According to BLYP, La2ZrN3 (P-3m1) has a calculated E_gap of 0.00 eV.
At the DSH level, beta-gallium(II) sulfide (+2.4% [1-100]/[0001] shear strain) shows a calculated E_gap of 2.92 eV. Experimentally, unstrained GaS (beta, hexagonal layered, P63/mmc) has a band gap of 2.62 eV (single crystal, 10 K, optical transmission).
According to PBEsol+DMFT, YV2Sn2 (I4/mmm, #139) has a calculated E_gap of 0.00 eV.
At the GGA-PBEsol level, SrCaCdTeO6 (Cm) (on the lattice of SrCaMgTeO6) shows a calculated E_gap of 2.33 eV.
At the r²SCAN+rVV10 level, SnPtS4 (P-3m1, #164) shows a calculated E_gap of 1.06 eV.
According to WC, Nb2In (I4/mmm, #139) has a calculated E_gap of 0.00 eV.
According to HSE, Hg6Se5Te (P3m1, #156) (at the lattice parameters of Cd6Se5Te) has a calculated E_gap of 0.00 eV.
At the optB86b-vdW level, SrZn2GaSi (I4mm, #107) (ε_[100] = +2.4%, uniaxial) shows a calculated E_gap of 0.00 eV.
According to DD-RSH-CAM, Rb2LiYBr6 elpasolite (Fm-3m, #225) has a calculated E_gap of 6.90 eV.
According to DFT-LDA, WMo3S6Te2 (P3m1, #156) ((0001)-plane biaxial strain: +2.4%) (remark: doubtful: the gap is so narrow that the bands may be crossed or inverted) has a calculated E_gap of 0.08 eV.
At the MS-PBEl level, HfNbAs (P4/nmm, #129) shows a calculated E_gap of 0.00 eV.
At the r²SCAN level, TiNb3 (P4/nmm, #129) shows a calculated E_gap of 0.00 eV.
According to r²SCAN, Al2BP2As (I-4m2, #119) has a calculated E_gap of 1.01 eV.
According to HSE06+D3(BJ), In3GaSe2S2 (Cm) has a calculated E_gap of 1.90 eV.
At the HSE level, Ba2TeO (P4/mmm, #123) shows a calculated E_gap of 2.02 eV. Experimentally, Ba2TeO (P4/nmm) has an optical gap of 3.0 eV (approximate value).
At the HSE03 level, BaNa2Y (P4/mmm, #123) (remark: doubtful: it relaxed to a cell whose proportions differ from the given one's by over 8%) shows a calculated E_gap of 0.00 eV.
According to DD-r²SCANH, strontium aluminate (Pnma, #62) (P = 5 GPa) has a calculated E_gap of 7.84 eV. In experiments on SrAl2O4 (P21) at ambient pressure, the optical gap is 6.5 eV (onset of fundamental absorption in VUV spectra).
At the HSE level, HgZnCdSe3 (Cc, #9) (ε_[010] = -1%, uniaxial) shows a calculated E_gap of 1.12 eV.
According to PBE0+SOC, ordered In0.25Al0.75Bi (Cm, #8) (at the lattice parameters of InAl3Sb4) (remark: doubtful: the k-mesh, or the interpolation on it, may be too coarse) has a calculated E_gap of 0.43 eV.
At the r²SCAN+SOC level, MgHg2S3 (Immm, #71) (at the lattice parameters of MgCd2S3) shows a calculated E_gap of 0.00 eV.
At the DD-r²SCANH level, AgSiP (R3m) shows a calculated E_gap of 1.36 eV.
According to HSE, Sr2GeSiN4 (I-4, #82) has a calculated E_gap of 4.77 eV.
According to GGA-PBEsol, Cu2NiPbO4 (P2/m, #10) (at the lattice parameters of Cu2NiSnO4) has a calculated E_gap of 0.00 eV.
At the HSE level, Sn3Se4 (Pbam) (on the lattice of Pb3Se4) shows a calculated E_gap of 0.00 eV.
At the HSE level, Fr3CsPt2H4 (Amm2, #38) shows a calculated E_gap of 2.07 eV.
According to MVS, YGaN2 (P-4m2, #115) (ε_[100] = +1%, uniaxial) has a calculated E_gap of 1.04 eV.
According to HSE, ordered Si0.5Ge0.5 (P4322, #95) (ε_[001] = -1.2%, uniaxial) has a calculated E_gap of 0.83 eV. In experiments on Si0.5Ge0.5 (alloy, amorphous), the optical gap is 1.45 eV (film, hydrogenated a-Si,Ge:H, about 50 at.% Ge, glow discharge, Tauc plot).
At the LDA (VWN) level, MgTiRhGa (F-43m, #216) shows a calculated E_gap of 0.75 eV.
According to HSE, ordered Sc0.5Ga0.5N (R-3m, #166) (+2% uniaxial deformation along [0001], cell otherwise fixed) has a calculated E_gap of 2.61 eV.
According to HSE, Si6MoWCo4 (I4/mmm, #139) has a calculated E_gap of 0.00 eV.
According to BEEF-vdW, Pd5Zn2Cu (I4/mmm, #139) has a calculated E_gap of 0.00 eV.
At the HSE level, GaAlAsSb (P3m1, #156) (P = 2 GPa) shows a calculated E_gap of 0.99 eV.